{"formula": "GaPt₂Sb", "sg": "Pmn2₁, No. 31", "xc": "SevenNet-0 (machine-learned potential)", "remark": "without LO-TO splitting", "highest-frequency Γ mode without LO–TO splitting [cm^-1]": 185}
{"formula": "AlGaAsSb", "sg": "P3m1, No. 156", "case": "uniaxially strained by -1.6% along [0001]", "xc": "LDA", "remark": "without LO-TO splitting", "highest-frequency Γ mode without LO–TO splitting [cm^-1]": 333}
{"formula": "cubic HgTe", "sg": "F4̄3m, No. 216", "case": "uniaxially strained by +1.6% along [001]", "measured": "HgTe (zinc blende, F-43m): highest zone-centre phonon = 116 cm⁻¹ (film, 1.5 K, resonant Raman scattering)", "xc": "Stillinger-Weber (force field)", "remark": "without LO-TO splitting", "highest-frequency Γ mode without LO–TO splitting [cm^-1]": 170}
{"formula": "CoSe", "sg": "P6₃/mmc, No. 194", "case": "at a pressure of 6 GPa", "xc": "PET-OMat-S (machine-learned potential)", "remark": "without LO-TO splitting", "highest-frequency Γ mode without LO–TO splitting [cm^-1]": 252}
{"formula": "B1 SrO", "measured": "highest zone-centre phonon = 224 cm⁻¹", "xc": "PBE", "remark": "without LO-TO splitting", "highest-frequency Γ mode without LO–TO splitting [cm^-1]": 191}
{"formula": "AlCu", "sg": "P4/mmm, No. 123", "xc": "PBEsol", "remark": "without LO-TO splitting", "highest-frequency Γ mode without LO–TO splitting [cm^-1]": 264}
{"formula": "TiO₂", "sg": "P4₂/nmc, No. 137", "measured": "TiO2 (rutile, P42/mnm): highest zone-centre phonon = 826 cm⁻¹ (single crystal, B2g mode)", "xc": "PET-OMat-S+D3(BJ) (machine-learned potential)", "remark": "without LO-TO splitting", "highest-frequency Γ mode without LO–TO splitting [cm^-1]": 658}
{"formula": "In₂SbAs", "sg": "P4̄m2, No. 115", "xc": "r2SCAN", "remark": "without LO-TO splitting", "highest-frequency Γ mode without LO–TO splitting [cm^-1]": 202}